Computed values

compound, symmetry, case, theory, remark, result, expt.
WMoGeSi₃, No. 11, -, DFT (PBEsol), -, D(E) averaged from about 0.4 eV below to about 0.4 eV above EF 0.165 states/eV per atom, -
Ge4S2SeTe, Pm, -, rVV10, -, average nearest-neighbor distance around S (CN = 3) 2.515 Å, -
SnO2, P3121, "(0001) surface, 8.3 Å film", HSE06@PBE, -, computed smallest direct gap 3.427 eV, "bulk SnO2 (P42/mnm): band gap = 3.6 eV (300 K, optical)"
WP2, C2/m, "(110) surface, 8.7 Å film", DFT (PBEsol), -, specific surface energy 1.60 J m⁻², -
Ru₂CoNi(110), No. 47, t_film = 8.4 Å, r²SCAN+rVV10, doubtful: it includes the strain energy of another functional's geometry, specific surface energy 2.58 J m⁻², -
Na₄H₃F(110), No. 123, t_film = 9.5 Å, HSE06@PBE, -, EA 0.78 eV, -
GaAl3As3Sb, Cm, -, DFT (PBEsol), doubtful: it includes the strain energy of another functional's geometry, formation energy -0.32 eV atom⁻¹, -
TaNbC2, P-6m2, -, DFT (PBE), -, D(E) averaged from about 0.2 eV below to about 0.2 eV above EF 0.798 states/eV per atom; average vF 3.429 10⁵ m/s, -
A-type Sc₂O₃, -, -, PBE0, -, computed largest energy gap near the Fermi level 5.975 eV; computed gap between the highest occupied and lowest unoccupied levels 5.975 eV, Sc2O3 (Ia-3): band gap = 6.0 eV (approximate)
Sb4SeTe5, C2/m, "neutral Te vacancy (site 1 of 3), 30-atom cell, from the pure elements", PET-OMat-S+D3(BJ) (machine-learned potential), -, formation energy E_f 1.66 eV, -
zinc-blende AlN, -, -, AM05, -, Hill shear modulus 119.6 GPa; Young's modulus (Voigt–Reuss–Hill average) 299.5 GPa; elastic constant C11 287.5 GPa; elastic constant C12 158.0 GPa; elastic constant C44 180.2 GPa; ν_VRH 0.252, "AlN (P63mc): shear modulus = 126 GPa (ceramic, hot-pressed); AlN (hexagonal, P63mc): Poisson's ratio = 0.25 (ceramic); AlN (phase not stated): Young's modulus = 300 GPa (ceramic, solid-phase sintered)"
TaVC, No. 156, "neutral interstitial vanadium, supercell size: 27 atoms", DFT (PBE), -, maximum host-atom displacement 1.873 Å, -
BaCaAl₈, No. 65, "K-for-Ba substitution, 1 out of 4", DFT (PBE), -, D(E) averaged from about 0.4 eV below to about 0.4 eV above EF 0.285 states/eV per atom, -
GaAl₅N₄As₂, No. 156, "C-for-N substitution (site 1 of 4), 1 out of 16", MACE-MPA-0 (machine-learned potential), -, substitution energy 2.64 eV, -
CoAuCuIn, No. 216, -, DFT (PBE), doubtful, degree of spin polarisation around EF -43.62 %; maximum local spin moment 0.724 Bohr magnetons, -
GdO(110), No. 216, t_film = 7.6 Å, DFT (PBE), not the ground state, computed Eg 0.24 eV, -
InGaSe2, Pm, "sheet, 2 layers", DFT-LDA, -, IP 5.78 eV, -
LaPd2Sb2, P4/nmm, "(100) surface, 7.0 Å film", DFT (PBE), -, mean distance to the closest neighbouring atom 2.782 Å; slab thickness between the outermost nuclei 5.391 Å; min. internuclear distance 2.582 Å, -
CoAgCu(010), No. 11, t_film = 5.4 Å, DFT (PBE), -, electron work function 4.26 eV, -
wurtzite AlAs, P63mc, "(11-20) surface, 10.1 Å film", DFT (PBEsol), -, computed smallest direct gap 1.736 eV, "bulk AlAs (zincblende, F-43m): smallest direct gap = 3.14 eV (300 K, transmission)"
Ti₃VO₈, No. 8, -, B3LYP, -, maximum local spin moment 0.981 Bohr magnetons, -
KCaCO₃F(11-20), No. 187, t_film = 10.3 Å, r2SCAN meta-GGA, doubtful: it includes the strain energy of another functional's geometry, specific surface energy 0.53 J m⁻², -
SnSi₃CGe₃, No. 160, "neutral Si-on-C antisite, supercell size: 32 atoms, reference: pure elements", PET-OMat-S (machine-learned potential), -, formation energy E_f -0.84 eV, -
HfPtS₄, No. 10, "2D slab, 1-layer-thick film", DFT-LDA, doubtful: the cell's symmetry or starting geometry may have kept it from a lower structure, IP 6.21 eV, -
1T-TiSe2, P-3m1, "sheet, 1 layer", DFT (PBE), -, D(E) averaged from about 0.2 eV below to about 0.2 eV above EF 0.301 states/eV per atom, -
LiCu₃, No. 221, -, DFT (PBE), -, cell volume per atom 12.2 Å^3/atom, -
NaLi2N3C3O3, Cm, -, DFT (PBE), -, average nearest-neighbor distance around Na (CN = 6) 2.465 Å; average nearest-neighbor distance around Li (CN = 6) 2.307 Å, -
tetragonal BaFe₂As₂(101), -, t_film = 7.6 Å, r2SCAN meta-GGA, doubtful, electron work function 3.18 eV, "BaFe2As2 (122-type iron arsenide, I4/mmm): work function = 1.8 eV ((001) face, photoemission spectroscopy)"
TaNb₂N₃(10-10), No. 189, t_film = 8.9 Å, DFT (PBE), -, mean distance to the closest neighbouring atom 2.114 Å; slab thickness between the outermost nuclei 7.444 Å; min. internuclear distance 2.007 Å, -
CdMg₂ZnSe₂Te₂, No. 35, -, HSE06@PBE, -, computed Eg 2.02 eV, -
Sb₂Se₃, No. 62, "2D slab, 2-layer slab", r²SCAN+D3(BJ), -, IP 5.13 eV, "Sb2Se3 (orthorhombic, Pbnm setting, Pnma): ionisation energy = 5.13 eV ((100) face, XPS valence band edge and secondary electron cut-off)"
Sc₃Ta₃Ga₂N₂, No. 38, -, RPBE, -, D(E) averaged from about 0.4 eV below to about 0.4 eV above EF 0.483 states/eV per atom, -